At the LDA level, Hf2CSi [Pmmn] (at 3 GPa) shows a volume of 14.8 Å³ per atom. At the PBE+U level, Sr4Fe6O13 [Fmm2] shows a volume of 18.4 Å³ per atom. Experimentally, Sr4Fe6O13 (Iba2) has a volume of 12.73 Å³/atom (diffraction). At the PBEsol level, Sr2MnReO6 [Fm-3m] (remark: doubtful) shows a volume of 11.8 Å³ per atom. At the PBEsol level, Hg4S2SeTe [P3m1] (P3m1 ordered phase, 20% dissimilar pairs) shows an energy relative to the P3m1 order with 40% unlike pairs of -0.604 meV/atom. According to Tersoff (force field), wurtzite ZnO [P63mc] (+1.6% uniaxial strain along [1-100]) has a lowest optical phonon at the zone centre (negative if imaginary) of 140.9 cm⁻¹. According to PBE, In5GaP6 [P3m1] has a mean electron effective mass of 0.07 electron masses. At the PBE level, CrMnSi2 [P21] (+3% uniaxial strain along [010]) shows a volume of 12.1 Å³ per atom. According to EAM (force field), FeCoPtNi5 [P4/mmm] (+2.4% uniaxial strain along [110], other dimensions held) has an energy relative to the unstrained cell of 5.519 meV/atom and a uniaxial stress, positive in tension of 6.243 GPa. According to PET-OMAD-S (machine-learned potential), Ta4Si3Ge [Pmmm] has a bulk modulus of 181 GPa. According to PBEsol, FePtNi [P3m1] ((11-20)-plane biaxial strain: +1.6%, cell clamped out of plane) has a density of states within about 0.2 eV of the Fermi level of 0.893 states/eV per atom, a mean Fermi velocity of 3.912 10⁵ m/s, a spin polarisation near the Fermi level of -59.02 % and a largest spin moment on one atom of 2.815 μB. According to MACE-MPA-0 (machine-learned potential), Ge3Si7 [R3m] has a formation energy of 0.01 eV per atom. At the MACE-MPA-0 (machine-learned potential) level, ScNb3 [P2/m] shows a volume of 19.0 Å³ per atom. At the r2SCAN+rVV10 level, SrPbBr4 [P4/nmm] shows a theoretical band gap of 2.94 eV. According to LDA, SnGeSb8Se14 [P2/m] has a formation energy of -0.25 eV per atom. According to r2SCAN, ScTiN2 [P4/mmm] (under 15 GPa) has a density of states within about 0.2 eV of the Fermi level of 0.266 states/eV per atom and a mean Fermi velocity of 6.991 10⁵ m/s. At the PET-MAD-S 1.6 (machine-learned potential) level, gamma-WO3 (uniaxially strained by -2% along [010]) shows an energy relative to the unstrained cell of 2.291 meV/atom and a uniaxial stress, positive in tension of -3.159 GPa.